According to r2SCAN meta-GGA, Dy2CuAu (No. 225) has a calculated band gap of 0.00 eV. According to r2SCAN meta-GGA, CaCuP (P63/mmc) has a volume of 18.3 Å³/atom. According to HSE06 hybrid DFT, AlB7N8 (No. 156) has a calculated band gap of 4.67 eV. According to r2SCAN meta-GGA, MgBeZn2S4 (No. 156) has a hole mass (harmonic mean over directions) of 0.618 m_e. At the r2SCAN meta-GGA level, Ca4PdPtAu2P4 (No. 44) shows a volume of 20.4 Å³/atom. At the r2SCAN meta-GGA level, InGa2AlP4 (No. 111) ((001) in-plane biaxial strain of +1%) shows a lattice constant a of 5.617 Å, a lattice constant c of 5.529 Å, a density of 3.857 g/cm³, a mean distance to the nearest neighbour of 2.403 Å, a shortest distance from In to its first shell of neighbours of 2.519 Å and a longest distance from In to its first shell of neighbours of 2.519 Å. At the HSE06 hybrid DFT level, CdAs2O6 (No. 162) shows a calculated band gap of 3.95 eV. According to r2SCAN meta-GGA, Cu2CdSnSe3Te (No. 8) ((010) in-plane biaxial strain of -0.5%) has a longest distance from Sn to its first shell of neighbours of 2.760 Å and a strain normal to the (010) plane of 0.437 %. At the DFT (PBEsol) level, Mg8SeSTe6 (Pm) shows a hole mass (harmonic mean over directions) of 0.518 m_e, a shear modulus (Hill average) of 12.10 GPa, a Young's modulus (Hill average) of 32.95 GPa, a highest zone-centre vibration of the computed cell of 315.0 cm⁻¹, an energy of mixing from Mg4STe3 and Mg4SeTe3 in the Pmn21 structure of 0.678 meV/atom and a Poisson's ratio (Hill average) of 0.361. At the r2SCAN meta-GGA level, CaRhAl4Si2 (P4/mmm) shows a density of 3.584 g/cm³, a mean distance to the nearest neighbour of 2.543 Å, a lattice constant a of 4.120 Å, a lattice constant c of 8.381 Å and a mean distance from the Ca site to its 16 nearest neighbours of 3.303 Å. According to HSE06 hybrid DFT, Na5LiTePo2 (Imm2) has a calculated band gap of 2.29 eV. According to HSE06 hybrid DFT, TiNbMoSi (No. 99) (fixed TiNbMoGa cell) has a density of states within about 0.2 eV of the Fermi level of 0.570 states/eV per atom and a mean Fermi velocity of 3.751 10⁵ m/s. At the OFR2 level, TaNb3V2C3 (No. 156) (remark: doubtful: it includes the strain energy of another functional's geometry) shows an energy of formation of -0.56 eV/atom. According to DFT (PBEsol), Zr5Ru3 (No. 123) (remark: without LO-TO splitting) has a top optical phonon of 247 cm-1. According to DFT (PBEsol), Tl2AgIrCl6 (No. 164) (fixed Cs2AgIrCl6 cell) (remark: without LO-TO splitting) has a top optical phonon of 317 cm-1. At the LC-ωPBE level, Li3LaSb2 (No. 164) (fixed Li3LaBi2 cell) shows a calculated smallest direct gap of 5.210 eV. According to r2SCAN meta-GGA, WMoRu4Rh2 (Amm2) (on the lattice of WMoRu4Ag2) has a phonon-limited resistivity at 300 K of 20.8 μΩ cm. According to DFT (PBEsol), CaMn2P2 (No. 164) (-1.5% axial strain in the [0001] direction) has a net moment of 0.65 μB/atom. At the r2SCAN meta-GGA level, In2SiGeO7 (No. 74) (remark: doubtful: the cell and its end members may not have kept one structure) shows an energy of mixing from In2Si2O7 and In2Ge2O7 in the Fd-3m structure of -1.920 meV/atom. At the OFR2 level, CsNaLiP (No. 160) shows a volume of 29.7 Å³/atom. According to DFT-LDA, Sn4ZrS4Se6 (No. 156) has a mean electron mass of 0.42 m_e. At the DFT (PBEsol) level, In3SbTe2 (No. 71) (under an applied pressure of 2 GPa) shows a calculated band gap of 0.00 eV. According to rVV10, SnTiSe2Te2 (P3m1) has a bulk modulus of 32 GPa. According to PET-OMat-S (machine-learned potential), SnGe4 (No. 74) ((100) in-plane biaxial strain of +1.2%) has a lowest optical phonon at the zone centre (negative if imaginary) of 45.69 cm⁻¹. According to DFT (PBEsol), Mg2PtZn (No. 225) has a resistivity times mean free path, ρλ (in the basal plane) of 9.341 10⁻¹⁶ Ω m² and a resistivity times mean free path, ρλ (along c) of 9.454 10⁻¹⁶ Ω m². At the DFT-LDA level, InAl2NAs2 (No. 44) ((100) in-plane biaxial strain of -2.25%) shows an energy relative to the unstrained cell of 11.54 meV/atom and a mean in-plane stress, positive in tension of -4.237 GPa. At the vdW-DF-cx level, Mg3ZnO4 (No. 187) (+2% axial strain in the [11-20] direction) shows a volume of 11.5 Å³/atom. According to DFT (PBEsol), AlB2 (No. 191) has a density of states within about 0.2 eV of the Fermi level of 0.124 states/eV per atom. At the DFT (PBEsol) level, BaMgC2O6 (No. 148) shows an energy of formation of -2.24 eV/atom. In experiments on BaMgC2O6 (R-3c), the formation enthalpy is -2351 kJ/mol (298.15 K, temperature dependence of the solubility product). At the HSE12s+SOC level, AuCuGaAl (No. 67) (fixed IrCuGaAl cell) shows a density of states within about 0.2 eV of the Fermi level of 0.287 states/eV per atom. According to DFT (PBEsol), KGaSbH (R3m) (remark: doubtful) has a static permittivity of 12.0. At the SevenNet-0 (machine-learned potential) level, Cs3SO4F (No. 215) shows a volume of 23.8 Å³/atom.